{"formula": "Ca3H2I4", "sg": "I4/mmm, no. 139", "xc": "r2SCAN", "theoretical band gap [eV]": 2.96}
{"formula": "Mo4S5Se3", "sg": "Cm", "case": "-1.2% biaxial strain in the (100) plane", "xc": "GFN1-xTB (tight binding)", "remark": "doubtful: it relaxed to a cell whose proportions differ from the given one's by over 8%", "electron effective mass [m_e]": 0.97}
{"formula": "La2Ag4MgTl", "sg": "P4/mmm", "xc": "r2SCAN", "density of states within about 0.2 eV of the Fermi level [states/eV per atom]": 0.690}
{"formula": "wurtzite GaP", "sg": "P63mc", "case": "+1% biaxial strain in the (10-10) plane", "experiment": "unstrained GaP (F-43m): volume = 20.24 Å³/atom (diffraction)", "xc": "GFN1-xTB (tight binding)", "volume [Å³/atom]": 22.8}
{"formula": "ordered Ta1.5Nb0.5O5", "sg": "Pm, no. 6", "case": "+3.6% biaxial strain in the (001) plane", "xc": "PBE", "theoretical band gap [eV]": 2.61}
{"formula": "Y2HfGeO7", "sg": "Cm", "case": "at 5 GPa", "xc": "PBE", "theoretical smallest direct gap [eV]": 2.273}
{"formula": "Pb3ZrTi2O9", "sg": "Pmm2", "case": "+3% biaxial strain in the (010) plane, other dimensions held", "xc": "GLLB-SC", "remark": "doubtful", "electron effective mass [m_e]": 1.72}
{"formula": "RbTe2Se6", "sg": "R-3m, no. 166", "case": "at 1 GPa", "xc": "rev-vdW-DF2", "theoretical band gap [eV]": 0.00}
{"formula": "MgScGaO4", "sg": "R3m, no. 160", "case": "+3% biaxial strain in the (0001) plane", "xc": "WC", "theoretical band gap [eV]": 3.04}
{"formula": "lanthanum yttrium oxide", "sg": "P3m1, no. 156", "case": "+1% biaxial strain in the (0001) plane", "xc": "PET-MAD-S 1.6 (machine-learned potential)", "energy relative to the unstrained cell [meV/atom]": 2.251, "mean in-plane stress, positive in tension [GPa]": 2.355}
{"formula": "barium indium tantalate", "sg": "P4/mmm, no. 123", "xc": "PBEsol", "theoretical smallest direct gap [eV]": 1.984}
{"formula": "tin niobate", "sg": "R3, no. 146", "experiment": "SnNb2O6 (C2/c): volume = 12.87 Å³/atom (diffraction)", "xc": "PBEsol", "volume [Å³/atom]": 13.6}
{"formula": "CaMgHf2P4", "sg": "P4/mmm", "case": "+6.75% shear strain between [110] and [001]", "xc": "PET-OMat-S (machine-learned potential)", "energy relative to the unstrained cell [meV/atom]": 12.71, "shear stress [GPa]": 3.171}
{"formula": "LaAgSTe", "sg": "P21/c, no. 14", "xc": "PBE0@PBE", "theoretical band gap [eV]": 2.13}
{"formula": "Pb3GeSn2", "sg": "P3m1, no. 156", "xc": "r2SCAN", "density of states within about 0.2 eV of the Fermi level [states/eV per atom]": 0.175}
{"formula": "wolframite nickel tungstate", "case": "spins alternating (001) planes", "xc": "r2SCAN", "density [g/cm³]": 7.972, "mean distance to the nearest neighbour [Å]": 1.883}